Computed values

| crystal | space group | system | method | remark | ionisation energy [eV] | measured |
|---|---|---|---|---|---|---|
| InTl₂GaSe₄(110) slab | #10 | 10.2 Å thick | GGA-PBEsol | - | 4.86 | - |
| ZrTiO₄ (zirconium titanate) | #18 | (001)-oriented surface, 11.4 Å thick | PBE+U | - | 4.70 | - |
| Bi2Te2S | R-3m | sheet, 3 layers | PBE+D3(BJ) | - | 5.01 | - |
| CdSe | - | (110) film, about 8 Å thick | PBE+SOC | - | 4.81 | - |
| Cd5S2Se2Te | I-4m2 | (100) surface, 8.6 Å film | GGA-PBEsol | - | 5.38 | - |
| ScInN₂(010) slab | #59 | 6.8 Å thick | DFT-LDA | - | 4.43 | - |
| rock-salt rubidium bromide(110) slab | - | 14.5 Å thick | r²SCAN | - | 5.76 | - |
| AlN (aluminium nitride) | - | (101̄0)-oriented surface, 8.1 Å thick | HSE06@PBE | - | 6.54 | AlN (P63mc): ionisation energy 9.5 eV (air-exposed epitaxial film, unchanged after sputter and anneal, synchrotron ARUPS) |
| Hf₃Se₅S | #157 | two-dimensional (2D) nanosheet, 2-layer stack | DFT-LDA | - | 5.85 | - |
| Li₂PbGeS₄(100) slab | #121 | 16.2 Å thick | GGA-PBEsol | - | 6.19 | - |
| Al₃P₂As(100) slab | #31 | 5.9 Å thick | HSE06@PBE | - | 5.92 | - |
| GeSi2C2Sn | I-4m2 | (100) surface, 3.5 Å film | r²SCAN | - | 4.08 | - |
| BiSbTeSe₂ | - | two-dimensional (2D) nanosheet | HSE06@PBE | doubtful | 5.76 | - |
| HfSnO4 | Cmmm | (100) surface, 13.4 Å film | GGA-PBE | - | 7.50 | - |
| GaAlN₂(112̄0) slab | #156 | 4.7 Å thick | HSE06@PBE | - | 6.32 | - |
| Al₅GaN₆(101̄0) slab | #157 | 14.1 Å thick | r²SCAN+D4 | - | 6.02 | - |
| Hf₃Zr₂S₁₀ | #12 | two-dimensional (2D) nanosheet, 2-layer stack | DFT-LDA | - | 6.54 | - |
| BeCl₂ (beryllium dichloride) | #164 | two-dimensional (2D) nanosheet, 2-layer stack | HSE | - | 8.49 | - |
| MgGePAs(112̄0) slab | #160 | 8.0 Å thick | PBE+D3 | - | 4.95 | - |
| phase V disodium sulfate(001) slab | - | 6.2 Å thick | HSE06@PBE | - | 8.37 | - |
| wurtzite indium monoarsenide(112̄0) slab | #186 | 4.4 Å thick | GGA-PBE | - | 5.29 | InAs (F-43m): ionisation energy 5.3 eV (photoemission threshold) |
| 3R-MoS2 | R3m | sheet, 2 layers | PBE+D3(BJ) | doubtful | 5.41 | MoS2 (2H monolayer, P63/mmc): ionisation energy 6.02 eV (monolayer, UPS) |
| YSc₂InN₄(100) slab | #139 | 9.3 Å thick | GGA-PBEsol | - | 3.74 | - |
| K4IrO4 | I4/m | (100) surface, 11.7 Å film | GGA-PBEsol | - | 1.55 | - |